Simulation summary

Crystal & Symmetry & Case & measured & Method & Remark & Result \\
\hline
IrTiGe & Pnma & - & - & hybrid DFT (HSE06) & - & formation energy -0.9 eV per atom \\
Pd₃Te₄ & I4₁/amd & substitutional Ni impurity at the Pd site (Ni_Pd) (4-fold site), 1-in-12 replacement & - & r2SCAN+rVV10 & - & density of states within about 0.4 eV of the Fermi level 0.546 states/eV per atom \\
ZrNa₂Se₃ & C2/m & (0 1 0) surface, t_film = 6.0 Å & - & mBEEF & - & electron affinity 4.7 eV \\
WNb₂Se₂Te₄ & P3m1 & neutral W antisite on the Te site (W_Te) (site 3 of 4), 36-atom simulation cell & - & DFT (r2SCAN) & - & density of states within about 0.4 eV of the Fermi level 0.450 states/eV per atom \\
Ir₅MoV₄ & P4/mmm & (1 1 0) surface, t_film = 7.7 Å & - & hybrid DFT (HSE06) & - & density of states within about 0.2 eV of the Fermi level 0.792 states/eV per atom \\
W₁₅FeB₈ & Imm2 & - & - & DFT (r2SCAN) & - & density of states within about 0.4 eV of the Fermi level 0.477 states/eV per atom; spin polarisation near the Fermi level -5.78 %; largest spin moment on one atom 2.462 μB \\
TaTiC & P3m1 & - & - & PET-OMat-S (machine-learned potential) & - & volume 14 Å³ per atom \\
ZnPt₅ & P4/mmm & (1 1 0) surface, t_film = 9.7 Å & - & hybrid DFT (HSE06) & doubtful: it includes the strain energy of another functional's geometry & surface energy 1.8 J/m² \\
SnWS₄ & Pmmn & atomically thin sheet, 4 monolayers & - & DFT-LDA & - & density of states within about 0.2 eV of the Fermi level 0.353 states/eV per atom \\
TeSe₃O₈ & Pm & - & - & GW (G0W0@r2SCAN) & - & calculated band gap 5.2 eV \\
Al₄NiCoRu₂ & I4/mmm & - & - & SevenNet-l3i5 (machine-learned potential) & - & formation energy -0.7 eV per atom \\
AgPt₂Mo & P4/mmm & (1 1 0) surface, t_film = 7.9 Å & - & r2SCAN+SOC & - & surface energy 2.2 J/m² \\
CoBaF₆ & R3̄m & (112̄0) surface, t_film = 7.3 Å & - & r2SCAN+rVV10 & - & ionization energy 8.9 eV \\
tetragonal MoCoSr₂O₆ & - & - & formation enthalpy = -2423 kJ/mol, or -2.511 eV/atom (powder, 298.15 K, drop solution calorimetry) & DFT-LDA & doubtful: it includes the strain energy of another functional's geometry & formation energy -2.6 eV per atom \\
ordered In₀.₂₅Ga₀.₇₅P₀.₇₅Sb₀.₂₅ & Pmm2 & - & - & hybrid DFT (HSE06) & - & calculated widest gap near the Fermi level 0.621 eV; calculated gap between filled and empty levels 0.621 eV \\
Zn₄FeZr & F4̄3m & substitutional Ni impurity at the Fe site (Ni_Fe), 1-in-4 replacement & - & DFT (r2SCAN) & - & lattice constant a 7.003 Å; mean distance from the doped site to its 16 nearest neighbours 2.941 Å; change in volume per atom 0.944 % \\
ordered In₀.₂₅Al₀.₇₅N & P2₁ & substitutional C impurity at the N site (C_N) (site 1 of 4), 1-in-16 replacement & - & PET-OMat-S (machine-learned potential) & - & substitution energy 4.1 eV \\
orthorhombic TiCaO₃ & - & substitutional Mg impurity at the Ca site (Mg_Ca), 1-in-8 replacement & - & hybrid DFT (HSE06) & doubtful: it includes the strain energy of another functional's geometry & substitution energy 1.8 eV \\
Al₄Cu₃Co & P4/mmm & substitutional Zn impurity at the Al site (Zn_Al) (next to 6 Al and 8 Cu), 1-in-16 replacement & - & DFT (r2SCAN) & - & density of states within about 0.4 eV of the Fermi level 0.214 states/eV per atom; spin polarisation near the Fermi level -0.92 %; net spin moment of the cell 2.585 μB; largest spin moment on one atom 0.830 μB \\
NbCoGe₂ & P4/nmm & (1 0 0) surface, t_film = 12.9 Å & - & HSE03 & doubtful: it includes the strain energy of another functional's geometry & surface energy 2.0 J/m² \\
AlMnSi & Pnma & (0 1 0) surface, t_film = 9.1 Å & - & PET-OMat-S (machine-learned potential) & - & surface energy 2.3 J/m² \\
kesterite-type ZnCu₂GeS₄ & - & substitutional Rh impurity at the Cu site (Rh_Cu) (site 1 of 2), 1-in-10 replacement & - & DFT (r2SCAN) & - & substitution energy 1.7 eV \\
CrNa₂O₄ & I4̄2m & (1 0 0) surface, t_film = 5.5 Å & - & hybrid DFT (HSE06) & - & electron affinity 2.7 eV \\
Ga₂InAsSb₂ & P3m1 & substitutional Si impurity at the Ga site (Si_Ga) (site 2 of 4), 1-in-12 replacement & - & hybrid DFT (HSE06) & - & calculated gap between filled and empty levels 0.000 eV \\
Sb₄Te₃ & C2/m & - & - & HISS & - & calculated gap between filled and empty levels 0.066 eV \\
CuPdMg₃ & Cmcm & - & - & HISS & - & density of states within about 0.4 eV of the Fermi level 0.267 states/eV per atom \\
Zn₃Sr₂BaO₆ & C2 & - & - & DFT (PBEsol) & - & static dielectric constant 13 \\
ZnNb & P4/nmm & - & - & DFT (PBEsol) & - & calculated band gap 0.0 eV \\
Ga₄N₂PAs & Cm & (0 1 0) surface, t_film = 5.3 Å & - & DFT (r2SCAN) & - & mean distance to the nearest neighbour 2.015 Å; distance between the film's outermost nuclei 4.530 Å; shortest distance between two atoms 1.854 Å \\
Ag₃NiCo₄ & Pmm2 & substitutional Fe impurity at the Ni site (Fe_Ni), 1-in-4 replacement & - & DFT (r2SCAN) & - & lattice constant a 2.649 Å; lattice constant b 8.425 Å; lattice constant c 4.885 Å; mean distance from the doped site to its 10 nearest neighbours 2.557 Å; change in volume per atom 0.723 % \\
ordered MoS₀.₅SeTe₀.₅ & Cm & atomically thin sheet, 4 monolayers & - & mTASK & doubtful & electron affinity 3.7 eV \\
In₂Au & Fm3̄m & substitutional Ti impurity at the In site (Ti_In), with 25% titanium & - & DFT (r2SCAN) & - & density of states within about 0.4 eV of the Fermi level 0.470 states/eV per atom \\